Computed values

CsTaB2O6 in Pmn21; r²SCAN+rVV10; mean atomic volume: 14 A^3/atom; vs observed: volume 14.41 Å³/atom (diffraction)
CaHf(BO3)2 in P63/m; r2SCAN meta-GGA; mean atomic volume: 11 A^3/atom
Sc2Be2P in R-3m; r2SCAN meta-GGA; mean atomic volume: 15 A^3/atom
NO₂ in P1̄, #2; r²SCAN+D4; mean atomic volume: 13 A^3/atom; vs observed: NO2 (P21/c): volume 13.54 Å³/atom (228 K, diffraction)
Ba₃Mn₂O₅ in C2/m, #12; r²SCAN+U; mean atomic volume: 17 A^3/atom
BiS₄SnTl in Pmma, #51; r2SCAN meta-GGA; mean atomic volume: 30 A^3/atom
BiIrS in P213; r²SCAN+rVV10; mean atomic volume: 19 A^3/atom
LiCrSe2 in R-3m; r2SCAN meta-GGA; mean atomic volume: 19 A^3/atom
Fr3AuPb4 in P-4m2; r²SCAN+rVV10; mean atomic volume: 46 A^3/atom
F₈HfV in Cmmm, #65; r²SCAN+rVV10; mean atomic volume: 12 A^3/atom
LaO₂Yb in R3̄m, #166; DFT (PBE); mean atomic volume: 15 A^3/atom
MgNi₁₁ in Immm, #71; r2SCAN meta-GGA; mean atomic volume: 11 A^3/atom